LiPdTl2 (Fm-3m, No. 225) by DFT-PBEsol -> logarithmic mean energy of the phonons that couple 6.6 meV, London penetration depth without defects 34 nm, product of λ and the phonons' mean square energy 72 meV²
Li2InPb2 (I4/mmm, No. 139) by isotropic Eliashberg theory in PBEsol -> superconducting temperature by isotropic Eliashberg theory 2.7 K
LiBiO2 (C2/c, No. 15) by DD-r2SCANH with spin-orbit coupling -> excess of the least direct gap over the band gap by DD-r2SCANH 0.00 eV
NaDyPb2 (P4/mmm, No. 123) by PBEsol, fully quasi-harmonic -> mean linear thermal expansion at 300 K in the full quasi-harmonic approximation by PBEsol 27.8 10⁻⁶/K
Sr2MgMoN4 (I-4, No. 82) by DFT-r2SCAN -> net moment 0.00 μB per atom
Dy2Sc3S6 (C2/m) by DFT-PBEsol -> energy to lift an f electron into the empty bands, in the Hubbard-I limit 4.8 eV
Sb2O2(SO4) (C2/c, No. 15) by r2SCAN+D4 -> volume 15.0 Å³ per atom
KLiPtS3 (Cmcm) by DFT-r2SCAN -> energy of formation -0.87 eV per atom
strontium dihydride (Fm-3m, No. 225) by DFT-r2SCAN -> energy of formation -0.63 eV per atom [expt.: SrH2 (Pnma): formation enthalpy = -180.3 kJ/mol (298 K)]
Ti2Nb2CN3 (R-3m, No. 166) by DFT-r2SCAN -> density 6.77 g/cm³, energy above competing phases 56 meV/atom, cohesive energy 6.94 eV/atom, states at Fermi level 0.39 per eV per atom
trizinc divanadate (P4332, No. 212) by a learned potential, quasi-harmonic to first order, on a structure that the potential relaxed and DFT didn't -> thermal expansion along c at 300 K by a learned potential 8.6 10⁻⁶/K [expt.: Zn3V2O8 (Cmce): linear thermal expansion coefficient = 13.2 10⁻⁶/K (along c, 299 to 873 K, mean coefficient)]
Rb3TbF6 (P21/c, No. 14) by DFT-r2SCAN -> electronic permittivity 2.00, lowest optical vibration at Γ 29 cm⁻¹, highest vibration at Γ, with the longitudinal shift 467 cm⁻¹, mean frequency of the polar vibrations 61 cm⁻¹
Ba2Cu2Hg (R-3m, No. 166) by DFT-r2SCAN -> energy of formation -0.18 eV per atom
ReGa2Al (P42/mnm) by DFT-r2SCAN -> spin polarisation of the current, negative for the minority spin 0.0 %, lowest plasma frequency of any direction 1.73 eV, highest plasma frequency of any direction 1.87 eV, resistivity times mean free path 33.2 10⁻¹⁶ Ω m², resistivity times mean free path, along the best axis 33.0 10⁻¹⁶ Ω m², resistivity times mean free path, along the worst axis 33.3 10⁻¹⁶ Ω m²
Li4CeSn2 (R-3m, No. 166), temperature: 300 by a constant relaxation time in LDA with spin-orbit coupling -> Seebeck coefficient without doping at 300 K 253 μV/K
MgSbO2Cl (P21/m) by HSE06+D3 -> theoretical least direct gap 4.78 eV, density 4.58 g/cm³, energy above competing phases 9 meV/atom
KAg4GaSe4 (P-42m, No. 111) by DFT-HSE06 -> theoretical least direct gap 2.37 eV
MgAuGe (Imm2), no spin by DFT-r2SCAN -> energy of formation -0.29 eV per atom
NiRhAs (P4/nmm, No. 129) by DFT-r2SCAN -> volume 13.1 Å³ per atom [expt.: volume = 12.93 Å³/atom (diffraction)]
Tl4AuTe2I (I4/mcm, No. 140) by DFT-r2SCAN -> energy of formation -0.29 eV per atom
ScPd2Be2Al (Cmmm, No. 65) by anisotropic Eliashberg theory in PBEsol -> superconducting temperature by anisotropic Eliashberg theory 4.2 K
Sr2MgSi2 (P4/mbm, No. 127) by DFT-r2SCAN -> net moment 0.12 μB per atom
LiBeAs (P4/nmm, No. 129) by rev-vdW-DF2 -> density 3.51 g/cm³, energy above competing phases -116 meV/atom [expt.: density = 3.41 g/cm³ (ZrSiS type, single crystal)]
Y7Sc3Ge6 (P-62m) by DFT-PBE -> lowest plasma frequency of any direction 1.50 eV, highest plasma frequency of any direction 1.66 eV, root-mean-square Fermi velocity 1.99 10⁵ m/s, resistivity times mean free path 43.6 10⁻¹⁶ Ω m², resistivity times mean free path, along the best axis 34.0 10⁻¹⁶ Ω m², resistivity times mean free path, along the worst axis 50.8 10⁻¹⁶ Ω m²
BaSn3 (P63/mmc) by DFT-r2SCAN -> net moment 0.00 μB per atom
Hf3TiC2Cl4 (P3m1) by r2SCAN+rVV10 -> net moment 0.00 μB per atom
thallium bismuth disulfide (P63/mmc, No. 194) by DFT-r2SCAN -> volume 27.3 Å³ per atom [expt.: TlBiS2 (R-3m): volume = 26.59 Å³/atom (295 K, diffraction)]
Na2Ba2TeF4 (Cmmm) by r2SCAN+rVV10 -> energy above competing phases 47 meV/atom
thorium nitride bromide (P4/nmm, No. 129) by r2SCAN+D4 -> energy of formation -2.27 eV per atom
Al2I3Br3 (P31m), temperature: 300, doping: 19 by a relaxation time of 10 fs in r2SCAN with spin-orbit coupling -> peak power factor with electrons at 300 K for 10 fs 3.7 μW/(cm K²), peak power factor with holes at 300 K for 10 fs 7.9 μW/(cm K²)
Mg5SiSb2 (R-3m, No. 166) by r2SCAN+rVV10 -> volume 24.1 Å³ per atom
Ba5Ca3Nb9O27 (Cm, No. 8) by DFT-r2SCAN -> volume 14.2 Å³ per atom